Calculated properties

tetragonal WIrO4(100) slab in #113, film thickness 6.9 Å
functional: DFT (PBE)
density of states within about 0.2 eV of the Fermi energy: 0.369 states/eV per atom

B2 FeRh in Pm-3m
functional: optB88-vdW
density of states within about 0.2 eV of the Fermi energy: 1.056 states/eV per atom
average Fermi velocity: 2.925 10⁵ m/s
spin polarization around the Fermi energy: -81.49 %
largest on-site spin moment: 3.201 μ_B
lab value: ordered moment 3 μB (CsCl structure, for Fe, neutron scattering)

hexagonal TiCoSi(10-10) slab in #189, film thickness 5.2 Å
functional: DFT-LDA
density of states within about 0.2 eV of the Fermi energy: 1.238 states/eV per atom

AuCuSn8 in C222, (010) surface, 17.7 Å film
functional: PBE+rVV10L
density of states within about 0.2 eV of the Fermi energy: 0.513 states/eV per atom